{"compound": "thortveitite-type manganese pyrophosphate", "system": "(100) biaxial strain, ε = +0.5%", "method": "LDA", "total magnetic moment per atom [Bohr magnetons per atom]": 0.91}
{"compound": "Zn2STe", "space_group": "P-4m2", "method": "Stillinger-Weber (force field)", "K0 [GPa]": 89}
{"compound": "CoCuAl3", "space_group": "P3m1", "system": "-1% biaxial strain in the (11-20) plane", "method": "CHGNet 0.3.0 (machine-learned potential)", "elastic strain energy [meV atom⁻¹]": 1.225, "half-trace of the in-plane stress tensor (compression negative) [GPa]": -1.411}
{"compound": "V6O13", "space_group": "C2/m", "system": "-1% biaxial strain in the (001) plane", "method": "CHGNet 0.3.0 (machine-learned potential)", "atomic volume [Å3/atom]": 12.0, "experiment": "unstrained V6O13 (C2/m): volume 11.49 Å³/atom (diffraction)"}
{"compound": "Sc2InGa2N5", "space_group": "R-3m", "method": "LDA", "atomic volume [Å3/atom]": 10.5}
{"compound": "perovskite magnesium metagermanate", "system": "under uniaxial strain of -1.5% in the [001] direction", "method": "rigid-ion Morse (force field)", "elastic strain energy [meV atom⁻¹]": 2.112, "uniaxial stress (+ tensile, − compressive) [GPa]": -4.823}
{"compound": "HfMo₂Si₆", "space_group": "C222, No. 21", "method": "LAK", "remark": "doubtful: the average over energy may be far from the value at the Fermi level itself, and can even change the other way", "density of states N(E) averaged over approximately EF ± 0.2 eV [states/eV per atom]": 0.215}
{"compound": "tin carbide", "space_group": "P6₃mc, No. 186", "system": "under uniaxial strain of -2.4% in the [11̄00] direction", "method": "GGA-PBE", "atomic volume [Å3/atom]": 16.2}
{"compound": "ruthenium aluminide", "space_group": "P6̄m2, No. 187", "method": "GGA-PBE", "remark": "without LO-TO splitting", "highest optical phonon frequency at Γ [cm-1]": 377}
{"compound": "Zn2PCl", "space_group": "P3m1", "system": "+3% biaxial strain in the (0001) plane", "method": "PBEsol+D3(BJ)", "elastic strain energy [meV atom⁻¹]": 16.57, "half-trace of the in-plane stress tensor (compression negative) [GPa]": 4.056}
{"compound": "Se₇TeZn₈", "space_group": "R3m, No. 160", "system": "under uniaxial strain of +0.75% in the [0001] direction", "method": "GGA-PBEsol", "electron effective mass m* [mₑ]": 0.08}
{"compound": "Mg₃S₂Se", "space_group": "P3̄m1, No. 164", "system": "(112̄0) biaxial strain, ε = +2%", "method": "LDA", "theoretical bandgap [eV]": 1.66}
{"compound": "C₂NbTa", "space_group": "R3̄m, No. 166", "system": "under uniaxial strain of +2.25% in the [0001] direction", "method": "MACE-MPA-0 (machine-learned potential)", "lowest zone-center optical phonon frequency (negative if imaginary) [cm-1]": 89.47}
{"compound": "Al₂Ga₂PSb₃", "space_group": "P4̄m2, No. 115", "system": "at the lattice parameters of Ga₂Al₂AsSb₃", "method": "MACE-MPA-0 (machine-learned potential)", "lowest zone-center optical phonon frequency (negative if imaginary) [cm-1]": 57.93}
{"compound": "BaO₂SV", "space_group": "Pmm2, No. 25", "system": "under uniaxial strain of +1.5% in the [010] direction", "method": "GGA-PBEsol", "longest S–neighbour distance in the first coordination sphere [Å]": 2.360}
{"compound": "AlIn₃PSb₃", "space_group": "R3m, No. 160", "method": "PET-OMat-S+D3(BJ) (machine-learned potential)", "elastic stiffness coefficient c44 [GPa]": 19.43, "Poisson's ratio (Hill)": 0.296, "estimated Vickers hardness (empirical correlation) [GPa]": 3.510, "polycrystalline longitudinal sound velocity [km/s]": 3.947, "vt (polycrystal) [km/s]": 2.123, "θD from the mean sound velocity [K]": 224.9}
{"compound": "SnZnO2", "space_group": "P4mm", "method": "GGA-PBE", "remark": "doubtful", "hole eff. mass (directional harmonic avg.) [mₑ]": 1.068}
{"compound": "B₂NP", "space_group": "R3m, No. 160", "system": "under biaxial strain of -2.4% in the (0001) plane, other dimensions fixed", "method": "LDA", "⟨dNN⟩ [Å]": 1.652, "distance from boron to the closest atom in its first coordination shell [Å]": 1.554, "longest B–neighbour distance in the first coordination sphere [Å]": 1.944}
{"compound": "Y3BiO4Se2", "space_group": "Amm2", "system": "+0.5% biaxial strain in the (010) plane", "method": "r²SCAN+rVV10", "electron effective mass m* [mₑ]": 0.92}
{"compound": "Ca₂O₆SiTi", "space_group": "Fm3̄m, No. 225", "system": "under biaxial strain of +4.5% in the (001) plane, other dimensions fixed", "method": "GGA-PBE", "remark": "doubtful", "hole eff. mass (directional harmonic avg.) [mₑ]": 1.137}
{"compound": "rutile germanium dioxide", "system": "under biaxial strain of +1% in the (001) plane, other dimensions fixed", "method": "PBE+D3(BJ)-ATM", "remark": "doubtful", "static εr": 16.0, "experiment": "unstrained GeO2 (P42/mnm): static permittivity 14.5 (single crystal, in the basal plane, infrared reflectance)"}
{"compound": "tin(IV) fluoride", "space_group": "I4/mmm, No. 139", "system": "pressure: 2 GPa", "method": "PBE+D3(BJ)", "remark": "doubtful", "hole eff. mass (directional harmonic avg.) [mₑ]": 3.130}
{"compound": "cubic boron antimonide", "method": "TASK", "electron effective mass m* [mₑ]": 0.29}
{"compound": "Al₂BiO₆Ru", "space_group": "R3, No. 146", "system": "pressure: 5 GPa", "method": "PET-OMat-S (machine-learned potential)", "atomic volume [Å3/atom]": 10.5}